Calculated properties

formula; space group; system; method; volume [Å³/atom]; experiment
InCuPt2; P4/mmm, #123; -; r²SCAN; 15.5; -
marcasite-type FeSe2; Pnnm; -2% uniaxial strain along [001]; PBEsol; 15.8; unstrained FeSe2 (Pnnm): volume = 16.51 Å³/atom (148 K, diffraction)
CsCl-type PdCa; Pm-3m, #221; -; WC; 20.9; -
rock-salt ZrC; -; [110] axis strained uniaxially by +3%; PBEsol; 12.9; unstrained ZrC (Fm-3m): volume = 12.98 Å³/atom (298 K, diffraction)
rock-salt PbTe; Fm-3m, #225; -; r²SCAN; 34.7; volume = 33.36 Å³/atom (120 K, diffraction)
MoVC2; R-3m; -; PET-OMAD-S (machine-learned potential); 9.5; -
LaKTe2; R-3m, #166; -; LDA; 36.0; volume = 38.36 Å³/atom (diffraction)
B2 CuPd; -; at a pressure of 20 GPa; MEAM (force field); 11.6; CuPd (Pm-3m) at ambient pressure: volume = 13.34 Å³/atom (diffraction)
CdZnSe2; P3m1; -; PBEsol; 25.3; -
GaCaSiH; P3m1, #156; -; PBEsol; 16.5; volume = 17.26 Å³/atom (diffraction)
CaMg2As2; P-3m1; at 4 GPa; LDA; 21.1; CaMg2As2 (P-3m1) at ambient pressure: volume = 23.26 Å³/atom (diffraction)
B3 AlSb; -; -; PBEsol; 29.1; volume = 28.86 Å³/atom (diffraction)
ZnTe; F-43m, #216; [111] axis strained uniaxially by +3%; bond-order (force field); 27.7; unstrained ZnTe (F-43m): volume = 28.22 Å³/atom (diffraction)
Ni2LaP2; I4/mmm, #139; -; PBE; 15.6; volume = 15.47 Å³/atom (diffraction)
ordered KBr0.25Cl0.75; Pm-3m, #221; -; PET-OMAD-S (machine-learned potential); 31.7; -
rock-salt LaS; -; +3% (001) biaxial strain; PET-MAD-S 1.6 (machine-learned potential); 26.8; unstrained LaS (Fm-3m): volume = 24.24 Å³/atom (diffraction)
wurtzite ZnO; -; -; revTPSS; 12.0; volume = 11.80 Å³/atom (diffraction)
TaZrSi; Ima2, #46; -; PBEsol; 17.2; -
Cu2O; Pn-3m; -1.5% biaxial strain in the (001) plane; rigid-ion Morse (force field); 13.0; unstrained Cu2O (Pn-3m): volume = 12.97 Å³/atom (diffraction)
Au; Fm-3m, #225; at a pressure of 8 GPa; PBE+D3; 16.4; Au (Fm-3m) at ambient pressure: volume = 16.88 Å³/atom (293 K, diffraction)
sphalerite ZnSe; -; -; PET-OMAD-S (machine-learned potential); 22.4; volume = 22.76 Å³/atom (diffraction)
Heusler AlAu2Sc; -; -; PET-OMAD-S (machine-learned potential); 17.2; -
VWC; I-4m2; -; LDA; 11.5; -
Li2K2TeS; Imma, #74; -; WC; 25.7; -